Simulation summary

At the PBEsol level, fluorite-type SrCl2 in Fm-3m (+1% biaxial strain in the (110) plane) shows a theoretical Eg of 5.2 eV. Experimentally, unstrained SrCl2 (Fm-3m) has a band gap of 7.5 eV.

At the LDA level, In₂AlP₂Sb in I4̄m2 shows a volume of 26 Å3/atom.

According to PET-OMat-S+D3(BJ) (machine-learned potential), hexagonal La2O2S in P-3m1 (at 2 GPa) has a volume of 19 Å3/atom. In experiments on La2O2S (P-3m1) at ambient pressure, the volume is 19.70 Å³/atom (diffraction).

At the r2SCAN level, AuCu3-type YIn3 in Pm-3m (+1.5% biaxial strain in the (001) plane, other dimensions held) shows a N(E) within ~0.2 eV of EF of 0.421 states/eV per atom, an average Fermi velocity of 7.699 10⁵ m/s, a Drude plasma energy ħω_p averaged over directions of 6.420 eV, an ωp (basal plane) of 6.280 eV, an intraband plasma energy for polarisation parallel to the c axis of 6.689 eV and an orientation-averaged ρλ product of 11.50 10⁻¹⁶ Ω m².

According to PBEsol, fluorite-type CoSi₂ (-3% uniaxial deformation along [001], cell otherwise fixed) has an average nearest-neighbour interatomic distance of 2.277 angstrom, a shortest center-to-vertex distance in the Si coordination polyhedron of 2.277 angstrom and a maximum first-shell bond length around silicon of 2.277 angstrom.

According to PBEsol, Ta₂NbB₆ in R3̄m has a volumetric mass density of 10.58 g cm⁻³, an average nearest-neighbour interatomic distance of 1.997 angstrom, a unit cell dimension a of 5.350 angstrom, a lattice constant c of 9.873 angstrom, an avg. distance from Ta to its 12 NNs of 2.426 angstrom and an avg. distance from Nb to its 12 NNs of 2.427 angstrom.

According to r2SCAN, rock-salt TiN in Fm-3m (+2% uniaxial strain along [111]) has a N(E) within ~0.2 eV of EF of 0.416 states/eV per atom, an average Fermi velocity of 7.134 10⁵ m/s, a Drude plasma energy ħω_p averaged over directions of 7.769 eV, an ωp (basal plane) of 7.857 eV, an intraband plasma energy for polarisation parallel to the c axis of 7.589 eV and an orientation-averaged ρλ product of 6.046 10⁻¹⁶ Ω m². In experiments on unstrained TiN (Fm-3m), the plasma energy is 7 eV.

According to r2SCAN, Ti₂AlC MAX phase has an e-ph resistivity at 300 K (I ∥ ab) of 8.400 μΩ cm, a phonon-limited resistivity along the c axis at 300 K of 32.26 μΩ cm, an electron-phonon coupling constant λ of 0.162 and an electron mean free path at 300 K of 15.66 nm. In the lab, Ti2AlC (P63/mmc) shows a resistivity of 36 μΩ cm (295 K) and a resistivity of 22.6 μΩ cm (298 K, electrical conductivity).

At the PBEsol level, KMgF₃ fluoroperovskite (lattice parameters set to RbMgF₃ values) shows a theoretical smallest direct gap of 7.050 eV.

At the r2SCAN level, Ag in Fm3̄m (strained +1.5% in shear between [001] and [110]) shows an electron-phonon coupling constant λ of 0.140 and an electron mean free path at 300 K of 49.36 nm. In experiments on unstrained Ag (Fm-3m), the electron–phonon coupling constant is 0.1 (point-contact (transport-like) lambda, free-electron model, point-contact spectroscopy).

According to LDA, Hf2TaC3 in P-3m1 has a lowest optical phonon frequency at Γ (imaginary shown as negative) of 109.8 cm-1.

At the PBE level, TaAgCo₂ in P4/mmm (lattice parameters set to TaRuCo₂ values) (remark: doubtful) shows a N(E) within ~0.2 eV of EF of 0.310 states/eV per atom.

According to r2SCAN, V in Im3̄m has a N(E) within ~0.2 eV of EF of 1.663 states/eV per atom, an average Fermi velocity of 4.140 10⁵ m/s, a Drude plasma energy ħω_p averaged over directions of 8.212 eV and an orientation-averaged ρλ product of 3.521 10⁻¹⁶ Ω m². In experiments on it, the plasma energy is 5.2 eV.

At the PET-OMAD-S (machine-learned potential) level, Ga2PN in P-4m2 shows a transverse wave speed cT in a polycrystalline solid of 3.619 km/s and a Debye temperature derived from elastic moduli of 481.8 K.

According to r2SCAN, defect chalcopyrite CdGa2Te4 in I-4 (remark: doubtful: it includes the strain energy of another functional's geometry) has a formation energy from the elements of -0.5 eV per atom.

According to PBEsol, ScPt2 in Fd-3m has a formation energy from the elements of -1.0 eV per atom.

At the PBEsol level, wurtzite SiC (pressurized to 6 GPa) shows a relative change in volume ΔV/V0 of -2.530 %.

According to RPBE, fcc Cu (+1.6% biaxial strain parallel to (001), zero out-of-plane strain) has a N(E) within ~0.2 eV of EF of 0.304 states/eV per atom, an average Fermi velocity of 11.13 10⁵ m/s, a Drude plasma energy ħω_p averaged over directions of 8.859 eV, an ωp (basal plane) of 8.866 eV, an intraband plasma energy for polarisation parallel to the c axis of 8.843 eV and an orientation-averaged ρλ product of 7.072 10⁻¹⁶ Ω m². As measured, unstrained Cu (Fm-3m) has a plasma energy of 9.04 eV (unscreened Drude value), a plasma energy of 8.8 eV (Drude fit to optical data) and a plasma energy of 8.7 eV (Drude fit with constant interband permittivity).

At the PBEsol level, face-centered cubic Au ((001)-plane biaxial strain: -1%) shows a ρ0λ within the basal plane of 8.430 10⁻¹⁶ Ω m², a bulk resistivity × MFP, c direction of 8.246 10⁻¹⁶ Ω m² and a mean in-plane stress σ∥ (positive = tensile) of -0.617 GPa.

According to HSE06, rosiaite-type PbSb₂O₆ (pressurized to 12 GPa) has a theoretical smallest direct gap of 3.399 eV.

At the LDA (VWN) level, FeAs2 in Pnnm (+1.5% uniaxial strain along [100]) shows a theoretical Eg of 0.2 eV. Experimentally, unstrained FeAs2 (Pnnm) has a band gap of 0.22 eV (298 K).

According to B3PW91, α-GeTe in R3m ((0001)-plane biaxial strain: +2.4%) has a theoretical Eg of 1.2 eV. Experimentally, unstrained GeTe (distorted rock salt, R3m) has a band gap of 0.6 eV.

According to LDA, Cu3Ni in P-6m2 has a theoretical Eg of 0.0 eV. Experiment gives Cu0.75Ni0.25 (alloy, Fm-3m) a band gap of 0 eV (metallic, no gap).

According to WC, B2 ZrRu in Pm3̄m ((001)-plane biaxial strain: +3%) has a volume of 18 Å3/atom. As measured, unstrained ZrRu (Pm-3m) has a volume of 17.21 Å³/atom (diffraction).

According to PET-OMAD-S (machine-learned potential), K₂AuP in Cmcm has a lowest optical phonon frequency at Γ (imaginary shown as negative) of 44.01 cm-1.

At the HSE06 level, YAuO₂ in P6₃/mmc (lattice parameters set to ScAuO₂ values) shows a theoretical Eg of 2.9 eV.

According to LDA, BaSr in Pm-3m has a volume of 51 Å3/atom.

According to PBE+D3(BJ), MgCu₂ in P6/mmm (lattice parameters set to LaCu₂ values) has a N(E) within ~0.2 eV of EF of 0.358 states/eV per atom and an average Fermi velocity of 9.440 10⁵ m/s.

At the r2SCAN level, cubic Laves phase Rh₂La shows a volume of 19 Å3/atom. Experiment gives it a volume of 18.49 Å³/atom (diffraction).

At the HSEsol level, half-Heusler ScAuSn (pressurized to 1 GPa) shows a theoretical smallest direct gap of 1.830 eV.

According to r2SCAN, GeSi3 in P3m1 (-0.8% biaxial strain in the (0001) plane) has a theoretical Eg of 0.6 eV.

According to PET-OMAD-S (machine-learned potential), Rh₃Cu in P6̄m2 has a formation energy from the elements of 0.1 eV per atom.